First-principles data

In4Al3As4Bi3 (R3m) | PET-OMAD-S (machine-learned potential) | bulk modulus 47 GPa
MoOs3 (Pmmn, No. 59) | DFT-PBEsol | bulk modulus 389 GPa
AlAsHRb (P6_3mc, No. 186), lattice fixed to that of RbAlPH | hybrid DFT (HSE06) | bulk modulus 48 GPa
TaIr5 (C2/m) | PET-OMat-S (machine-learned potential) | bulk modulus 313 GPa
N5Sc4Y (I4/m, No. 87) | DFT-PBEsol | bulk modulus 200 GPa
BaNi2Ru3 (P6/mmm, No. 191) | DFT-PBEsol | bulk modulus 164 GPa
PdSbSr (P6_3/mmc, No. 194) | PET-OMat-S (machine-learned potential) | bulk modulus 54 GPa
La2CuN3 (Immm) | MACE-MPA-0 (machine-learned potential) | bulk modulus 134 GPa
GaNiPdPt (P4/nmm, No. 129) | MACE-MPA-0 (machine-learned potential) | bulk modulus 182 GPa
Pd8Ru (I4/mmm, No. 139) | PET-OMat-S (machine-learned potential) | bulk modulus 150 GPa
CoSnBi (R-3m) | rVV10 | bulk modulus 61 GPa
GeHfY (P4/nmm, No. 129), lattice fixed to that of YTiGe | MACE-MPA-0 (machine-learned potential) | bulk modulus 122 GPa
B3La2V2 (C2/m, No. 12) | PET-OMat-S (machine-learned potential) | bulk modulus 83 GPa
Fe7Pt (I4/mmm, No. 139) | EAM (force field) | bulk modulus 204 GPa
H3Ru (Pm-3m, No. 221) | WC | bulk modulus 243 GPa
Rb2SrCdP2 (P-4m2) | PET-OMAD-S (machine-learned potential) | bulk modulus 25 GPa
CdLa3O4 (Pm-3m, No. 221) | DFT (r2SCAN) | bulk modulus 120 GPa
Sc2CoAgAl4 (Amm2) | SevenNet-0 (machine-learned potential) | bulk modulus 98 GPa
yttrium hexaboride (YB6) (Pm-3m, No. 221) | DFT-PBEsol | bulk modulus 178 GPa; vs experimental value: bulk modulus 165.9 GPa (cubic CaB6-type, 300 K, synchrotron X-ray diffraction in diamond anvil cell)
Co2MnNi5 (Cmmm, No. 65) | MEAM (force field) | bulk modulus 189 GPa
Co5Ir2Ni3 (P3m1, No. 156) | PET-OMat-S (machine-learned potential) | bulk modulus 207 GPa
AsIrTe (Pmn2_1, No. 31) | vdW-DF2 | bulk modulus 94 GPa
RbScTe2 (R-3m, No. 166) | DFT (LDA) | bulk modulus 39 GPa
gold (Au) (Cmcm, No. 63) | DFT (r2SCAN) | bulk modulus 150 GPa; vs experimental value: Au (Fm-3m): bulk modulus 166 GPa (approximate)
Na3VTe4 (R3m) | BEEF-vdW | bulk modulus 20 GPa
Fe2Ge2LaTi (P-3m1, No. 164) | SevenNet-l3i5 (machine-learned potential) | bulk modulus 100 GPa
AlCo2Cu (P4/mmm, No. 123) | EAM (force field) | bulk modulus 88 GPa
Ag7Ir (Fm-3m, No. 225) | SevenNet-l3i5 (machine-learned potential) | bulk modulus 113 GPa
O2RbY (P6_3/mmc, No. 194), at 10 GPa | PET-MAD-S 1.6 (machine-learned potential) | bulk modulus 121 GPa
AsBaP (P2_1/m, No. 11) | PET-MAD-S 1.6 (machine-learned potential) | bulk modulus 42 GPa
C4Hf2ScTi (P2/m, No. 10) | PET-OMAD-S (machine-learned potential) | bulk modulus 210 GPa
Cl4Cu5F (I4/mmm, No. 139) | GFN1-xTB (tight binding) | bulk modulus 71 GPa